{"compound": "P2S7", "space_group": "P21/c", "method": "r²SCAN+rVV10", "remark": "without LO-TO splitting", "highest-frequency Γ mode without LO–TO splitting [cm-1]": 706}
{"compound": "LaSF", "space_group": "P63/mmc", "method": "DFT (r2SCAN)", "remark": "without LO-TO splitting", "highest-frequency Γ mode without LO–TO splitting [cm-1]": 328}
{"compound": "double perovskite La2CoTiO6", "method": "r²SCAN+U", "remark": "without LO-TO splitting", "highest-frequency Γ mode without LO–TO splitting [cm-1]": 699}
{"compound": "FeO", "space_group": "C2/c", "method": "r²SCAN+U", "remark": "without LO-TO splitting", "highest-frequency Γ mode without LO–TO splitting [cm-1]": 522, "measured": "FeO (rock salt, Fm-3m): highest zone-centre phonon 320 cm⁻¹ (inelastic neutron scattering)"}
{"compound": "GaVO4", "space_group": "C2/m", "method": "DFT (r2SCAN)", "remark": "without LO-TO splitting", "highest-frequency Γ mode without LO–TO splitting [cm-1]": 963}
{"compound": "LiLaP4O12", "space_group": "C2/c", "method": "DFT (r2SCAN)", "remark": "without LO-TO splitting", "highest-frequency Γ mode without LO–TO splitting [cm-1]": 1309}
{"compound": "ThFeAsN", "space_group": "P4/nmm", "method": "DFT (r2SCAN)", "remark": "without LO-TO splitting", "highest-frequency Γ mode without LO–TO splitting [cm-1]": 562}
{"compound": "Cu2MgSiSe3S", "space_group": "Cm", "method": "DFT (r2SCAN)", "remark": "without LO-TO splitting", "highest-frequency Γ mode without LO–TO splitting [cm-1]": 462}
{"compound": "half-Heusler ErAuSn", "space_group": "F-43m", "method": "DFT (r2SCAN)", "remark": "without LO-TO splitting", "highest-frequency Γ mode without LO–TO splitting [cm-1]": 139}
{"compound": "CsIn5S8", "space_group": "C2/m", "method": "DFT (r2SCAN)", "remark": "without LO-TO splitting", "highest-frequency Γ mode without LO–TO splitting [cm-1]": 341}
{"compound": "Ga2TeS2", "space_group": "I41md", "method": "r²SCAN+rVV10", "remark": "without LO-TO splitting", "highest-frequency Γ mode without LO–TO splitting [cm-1]": 392}
{"compound": "C2H3N3S", "space_group": "P21/c", "method": "r²SCAN+rVV10", "remark": "without LO-TO splitting", "highest-frequency Γ mode without LO–TO splitting [cm-1]": 3355}
{"compound": "Li2BeH4", "space_group": "P21/c", "method": "DFT (r2SCAN)", "remark": "without LO-TO splitting", "highest-frequency Γ mode without LO–TO splitting [cm-1]": 1798}
{"compound": "K2Au2P2Se6", "space_group": "C2/m", "method": "r²SCAN+rVV10", "remark": "without LO-TO splitting", "highest-frequency Γ mode without LO–TO splitting [cm-1]": 500}
{"compound": "MgTeO4", "space_group": "Cmmm", "method": "DFT (r2SCAN)", "remark": "without LO-TO splitting", "highest-frequency Γ mode without LO–TO splitting [cm-1]": 789}
{"compound": "Fr2TcCl6", "space_group": "Fm-3m", "method": "r²SCAN+rVV10", "remark": "without LO-TO splitting", "highest-frequency Γ mode without LO–TO splitting [cm-1]": 324}
{"compound": "Pd(BF4)F", "space_group": "P4/n", "method": "DFT (r2SCAN)", "remark": "without LO-TO splitting", "highest-frequency Γ mode without LO–TO splitting [cm-1]": 1048}
{"compound": "Ge-fresnoite (Ba2TiGe2O8)", "space_group": "P4bm", "method": "DFT (r2SCAN)", "remark": "without LO-TO splitting", "highest-frequency Γ mode without LO–TO splitting [cm-1]": 900}
{"compound": "SrAg2(CO3)2", "space_group": "P-3", "method": "r²SCAN+rVV10", "remark": "without LO-TO splitting", "highest-frequency Γ mode without LO–TO splitting [cm-1]": 1403}
{"compound": "ZnGaAlSe4", "space_group": "I-4", "method": "DFT (r2SCAN)", "remark": "without LO-TO splitting", "highest-frequency Γ mode without LO–TO splitting [cm-1]": 368}
{"compound": "C6H6ClNO2", "space_group": "P21/m", "method": "r²SCAN+rVV10", "remark": "without LO-TO splitting", "highest-frequency Γ mode without LO–TO splitting [cm-1]": 3296}
{"compound": "Bi2O2(SO3)", "space_group": "P1", "method": "DFT (r2SCAN)", "remark": "without LO-TO splitting", "highest-frequency Γ mode without LO–TO splitting [cm-1]": 1013}
{"compound": "MgV4O10", "space_group": "P-1", "method": "r²SCAN+U", "remark": "without LO-TO splitting", "highest-frequency Γ mode without LO–TO splitting [cm-1]": 1001}
{"compound": "SrIn2TiF8", "space_group": "P2/m", "method": "r²SCAN+U+rVV10", "remark": "has imaginary modes; without LO-TO splitting", "highest-frequency Γ mode without LO–TO splitting [cm-1]": 599}
{"compound": "NaSrP", "space_group": "P-62m", "method": "r²SCAN+rVV10", "remark": "without LO-TO splitting", "highest-frequency Γ mode without LO–TO splitting [cm-1]": 252}
{"compound": "Cs2KFeF6 double perovskite", "method": "r²SCAN+U", "remark": "without LO-TO splitting", "highest-frequency Γ mode without LO–TO splitting [cm-1]": 514}
{"compound": "Ca2Zn(BO3)2", "space_group": "C2/m", "method": "DFT (r2SCAN)", "remark": "without LO-TO splitting", "highest-frequency Γ mode without LO–TO splitting [cm-1]": 1305}
{"compound": "TmMoO4F", "space_group": "P21/c", "method": "DFT (r2SCAN)", "remark": "without LO-TO splitting", "highest-frequency Γ mode without LO–TO splitting [cm-1]": 997}
{"compound": "BaSb2B2O7", "space_group": "R32", "method": "DFT (r2SCAN)", "remark": "without LO-TO splitting", "highest-frequency Γ mode without LO–TO splitting [cm-1]": 1009}
{"compound": "Na2Cr2O7", "space_group": "P-1", "method": "DFT (r2SCAN)", "remark": "without LO-TO splitting", "highest-frequency Γ mode without LO–TO splitting [cm-1]": 1024}
{"compound": "Cu2Ti3O8", "space_group": "C2/m", "method": "DFT (r2SCAN)", "remark": "without LO-TO splitting", "highest-frequency Γ mode without LO–TO splitting [cm-1]": 700}
{"compound": "Ca4SnSe5", "space_group": "C2/m", "method": "r²SCAN+rVV10", "remark": "without LO-TO splitting", "highest-frequency Γ mode without LO–TO splitting [cm-1]": 228}